Simulation summary

## tetragonal Sr7Bi3O2 (#139)
DFT (PBEsol) results
remark: doubtful
density of states within about 0.4 eV of the Fermi level: 0.445 states/eV per atom

## ErTl (Pm-3m)
DFT (r2SCAN) results
density of states within about 0.4 eV of the Fermi level: 2.457 states/eV per atom
spin polarisation near the Fermi level: -75.97 %
largest spin moment on one atom: 2.768 μB

## Zr5Ge4 (P63/mcm)
hybrid DFT (HSE06) results
density of states within about 0.4 eV of the Fermi level: 0.393 states/eV per atom

## cubic TaW7 (#200)
AM05 results
remark: doubtful
density of states within about 0.4 eV of the Fermi level: 0.498 states/eV per atom

## monoclinic Pt7PdGe2Si6 (#6), neutral platinum-site vacancy (site 2 of 7), 32-atom supercell
DFT (r2SCAN) results
density of states within about 0.4 eV of the Fermi level: 0.242 states/eV per atom

## cubic MnRh2Al (#225)
BEEF-vdW results
density of states within about 0.4 eV of the Fermi level: 0.588 states/eV per atom
spin polarisation near the Fermi level: 74.63 %
largest spin moment on one atom: 3.401 μB

## NdCrO4 (I41/amd)
SOGGA results
density of states within about 0.4 eV of the Fermi level: 1.269 states/eV per atom
spin polarisation near the Fermi level: 98.02 %
largest spin moment on one atom: 2.876 μB
experimental value: ordered moment 0.66 μB (for Cr, at 2 K, by neutron diffraction, on a powder)

## hexagonal U3Fe2PtGa3 (#174)
SOGGA results
density of states within about 0.4 eV of the Fermi level: 1.561 states/eV per atom
spin polarisation near the Fermi level: 32.64 %
largest spin moment on one atom: 1.048 μB